DFT results

formula	symmetry	case	functional	atomic volume [Å³/atom]	experiment
PdAu2In	F-43m	-	PET-OMAD-S (machine-learned potential)	17.0	-
ICl3	P-1	4 GPa	r2SCAN+D3(BJ)	25.0	ICl3 (P-1) at ambient pressure: volume = 29.24 Å³/atom (123 K, diffraction)
Ti2Pt2GeSn	R3m	-	PET-OMAD-S (machine-learned potential)	18.3	-
GeZr2C3	P3m1	-	MACE-MPA-0 (machine-learned potential)	15.0	-
Sc5Nb2O12	C2/m	-	MACE-MPA-0 (machine-learned potential)	12.0	-
xenotime-type LuPO4	-	-	PBEsol	11.4	volume = 11.40 Å³/atom (diffraction)
ZrCuSiAs-type LaZnAsO	-	-	r2SCAN+rVV10	18.7	-
Ca3BeN2O	P4/mmm	-	PBEsol	14.0	-
Cu3WAs2	P-4m2	-	r2SCAN+rVV10	14.5	-
TiZr2S3Se3	P3m1	-	LDA	20.9	-
YTeH	P-6m2	under uniaxial strain of -1.2% in the [0001] direction	SevenNet-0+D3(BJ) (machine-learned potential)	18.5	-
MgLa2GeO6	R-3	at 10 GPa	PET-OMAD-S (machine-learned potential)	11.2	-